Computed values

DFT-LDA gives tungsten on the niobium site in KNbO₃ in No. 38 (under -1% of biaxial strain in the (100) plane, 25% W) (remark: doubtful) a net magnetic moment of the simulation cell (spin only) of 0.233 μB and a largest atomic spin magnetic moment of 0.033 μB. hybrid DFT (HSE06) gives SnGe3TeSe3 in Pm a calculated Eg of 1.03 eV. DFT (PBE) gives a neutral scandium vacancy in ScAlCS in No. 25 (32-atom cell, from the pure elements) an E_form of 5.73 eV. DFT-LDA gives the (11-20) surface of Sn2GePb in P3m1 (4.5 Å film) a VBM depth below vacuum of 4.50 eV. revPBE+D3(BJ) gives the (010) surface plane of ordered Mg₀.₅Zn₀.₅O in No. 59 (4.2 Å film) a VBM depth below vacuum of 5.12 eV. DFT (r2SCAN) gives PtNiAl₃ in No. 156 an a-axis lattice constant of 4.112 Å, a c lattice constant of 5.043 Å, a density ρ of 7.528 g/cm³, a mean nearest-neighbour distance of 2.471 Å and a shortest interatomic distance d_min of 2.445 Å. DFT (r2SCAN) predicts that the (100) surface plane of Ag₃PS₄ in No. 31 (3.8 Å film) has a surface energy of 0.43 J m⁻². DFT (PBE) gives Sc2GaAlO6 in R3 an excess enthalpy over a mechanical mixture of R3 Ga₃AlO₆ and R3 Sc₃AlO₆ of 9.969 meV per atom. PBEsol0 predicts that manganese on the zinc site (site 1 of 4) in MgZn₂O₃ in No. 156 (1 in 12) (remark: doubtful) has a calculated largest gap near EF of 2.622 eV. In the lab, MgZn2O3 (alloy, P63mc) shows a band gap of 3.99 eV (film, optical transmission). DFT (PBE) gives the (100) surface of IrNiSi2 in Pmn21 (7.0 Å film) a mean nearest-neighbour distance of 2.308 Å, an extent of the slab's atomic coordinates along the surface normal of 5.108 Å and a shortest interatomic distance d_min of 2.245 Å. DFT (r2SCAN) gives the (110) surface plane of LaH₃ in No. 225 (11.7 Å film) a surface energy of 0.76 J m⁻². DFT (PBEsol) predicts that AuAg9In2 in P4/mmm has a density of states within about 0.4 eV of the Fermi energy of 0.285 states/eV per atom.